Computed values

Formula  Symmetry  Case  Theory  Remark  Result  lab value
PdAu intermetallic  -  film with its surfaces parallel to the (110) planes, ~10 Å slab cut parallel to the {100} planes of the cubic parent structure  PBEsol  -  lattice constant a 3.964 Å; lattice constant b 3.981 Å; mean distance to the nearest neighbour 2.788 Å; height between the outermost atoms 7.984 Å  -
Ga2SeS  P63mc  sheet, 2 layers  GLLB-SC  -  electron effective mass 0.48 electron masses  -
In2SeS  R3m  -  PBEsol+D3(BJ)  -  calculated widest gap near the Fermi level 0.496 eV; calculated gap between filled and empty levels 0.496 eV  -
tungsten(IV) sulfide  P63/mmc  2D slab, 1L nanosheet  r2SCAN  -  electron affinity 3.80 eV  WS2 (R3m): electron affinity = 3.62 eV (film, 1 layer, inverse photoemission with UPS)
Cd2HgZnS4  P3m1  As substituting for S (next to 3 Cd and 1 Hg), 6.25% As  LDA  doubtful: the moment doesn't fit the electron count, so bands are partly filled on this k-mesh  calculated widest gap near the Fermi level 0.364 eV; calculated gap between filled and empty levels 0.000 eV  -
(001) FeSi-type chromium monosilicide surface  -  6.8 Å thick layer  PBE  doubtful  work function 4.38 eV  CrSi (P213): work function = 3.47 eV (298 K)
ordered Cd0.25Zn0.75S  P3m1  indium replacing cadmium, substituted fraction x = 1/4  PBE  doubtful: the moment doesn't fit the electron count, so bands are partly filled on this k-mesh  net spin moment of the cell 0.559 μB; largest spin moment on one atom 0.088 μB  -
Li4CdP2 (lithium cadmium phosphide)  R-3m  (11-20) face, 6.6 Å thick layer  r2SCAN  -  electron affinity 3.21 eV  -
NbSF2  P4/mmm  tantalum replacing niobium, 25% Ta-doped  LDA  -  density of states within about 0.4 eV of the Fermi level 0.455 states/eV per atom  -
(11-20) ordered InP0.5Sb0.5 surface  P3m1  6.6 Å thick layer  PBEsol  -  calculated band gap 0.64 eV  -
SrIrP  P213  As substituting for P, 25% As  PBE  -  density of states within about 0.4 eV of the Fermi level 0.252 states/eV per atom  -
ordered AlP0.5Sb0.5  C2  -  PBE0@PBE  -  calculated band gap 1.82 eV  -
MgZnSe2  R3m  (11-20) surface, 12.4 Å film  PBE  -  mean distance to the nearest neighbour 2.479 Å; distance between the film's outermost nuclei 10.89 Å; shortest distance between two atoms 2.403 Å  -
Ge5Si  Cm  neutral germanium vacancy (next to 4 Ge), simulation box of 30 atoms  PBEsol  -  mean outward shift of the defect site's first shell of neighbours -0.362 Å; largest shift of a host atom 0.470 Å  -
PtSSe  P-3m1  -  PBE+D3(BJ)  -  density of states within about 0.4 eV of the Fermi level 0.199 states/eV per atom  -
TiPdSi2 (titanium palladium silicide)  P21/m  -  PET-OMat-S (machine-learned potential)  -  volume 15.2 Å³ per atom  -
LaNbGe3  P63/mmc  -  SevenNet-0 (machine-learned potential)  -  elastic constant C44 15.73 GPa; highest zone-centre vibration of the computed cell 315.8 cm⁻¹; Poisson's ratio (Hill average) 0.365; longitudinal speed of sound in a polycrystal 4.325 km/s; transverse speed of sound in a polycrystal 1.991 km/s; elastic Debye temperature 242.0 K  -
HgGeSe2  Pmn21  (100) surface, 9.8 Å film  HSE06  doubtful  calculated band gap 0.79 eV  -
Rh2CdPb2Ge (rhodium cadmium lead germanide)  Fmm2  -  LDA  -  formation energy -0.11 eV per atom  -
wurtzite GaN  P63mc  (10-10) surface, 5.5 Å film  Tersoff (force field)  -  surface energy 1.88 J/m²  -
MgCaCl4 (magnesium calcium chloride)  P2/m  2D slab, 2L  PBE+D3(BJ)  -  cleavage energy 0.19 J/m²  -
MgIrAl2  Fm-3m  neutral Ir-on-Al antisite, 32-atom cell, from the pure elements  PBE  -  formation energy 0.69 eV  -
TiNiSi2  P4/mmm  neutral Si vacancy, 32-atom cell  PBE  -  mean outward shift of the defect site's first shell of neighbours -0.029 Å; largest shift of a host atom 0.210 Å  -
yttrium orthoniobate  P2/c  -  BLYP  -  hole mass (harmonic mean over directions) 1.827 m_e  -